[r²SCAN] tetragonal YOF (P4/nmm): slope of ω(P) for the highest-energy phonon = 4.0 cm-1/GPa, Grüneisen parameter γi of the highest-wavenumber mode = 0.99, lowest Grüneisen parameter among modes from 50 cm-1 upward = 0.99, B0 = 136 GPa
[r²SCAN] B20 FeSi: slope of ω(P) for the highest-energy phonon = 3.6 cm-1/GPa, Grüneisen parameter γi of the highest-wavenumber mode = 1.55, lowest Grüneisen parameter among modes from 50 cm-1 upward = 1.02, B0 = 196 GPa; vs measured: bulk modulus 168 GPa (B20 cubic, 300 K, high-pressure powder XRD)
[r²SCAN] CdZnSi2P4 (I-4): slope of ω(P) for the highest-energy phonon = 8.0 cm-1/GPa, Grüneisen parameter γi of the highest-wavenumber mode = 1.44, lowest Grüneisen parameter among modes from 50 cm-1 upward = -0.8, B0 = 88 GPa
[r²SCAN] Ti4C3N (Pm-3m): slope of ω(P) for the highest-energy phonon = 2.7 cm-1/GPa, Grüneisen parameter γi of the highest-wavenumber mode = 1.20, lowest Grüneisen parameter among modes from 50 cm-1 upward = 1.2, B0 = 273 GPa
[r²SCAN] CaMgSn (Pnma): slope of ω(P) for the highest-energy phonon = 7.7 cm-1/GPa, Grüneisen parameter γi of the highest-wavenumber mode = 1.35, lowest Grüneisen parameter among modes from 50 cm-1 upward = 0.5, B0 = 44 GPa
[r²SCAN] In6MoO12 (R-3): slope of ω(P) for the highest-energy phonon = 4.5 cm-1/GPa, Grüneisen parameter γi of the highest-wavenumber mode = 0.98, lowest Grüneisen parameter among modes from 50 cm-1 upward = 0.38, B0 = 172 GPa
[r²SCAN] L12 Pt3Sn (Pm-3m): slope of ω(P) for the highest-energy phonon = 2.2 cm-1/GPa, Grüneisen parameter γi of the highest-wavenumber mode = 2.92, lowest Grüneisen parameter among modes from 50 cm-1 upward = 2.92, B0 = 221 GPa
[r²SCAN] Hf4CoP (P4/mcc): slope of ω(P) for the highest-energy phonon = 4.2 cm-1/GPa, Grüneisen parameter γi of the highest-wavenumber mode = 1.95, lowest Grüneisen parameter among modes from 50 cm-1 upward = 0.4, B0 = 144 GPa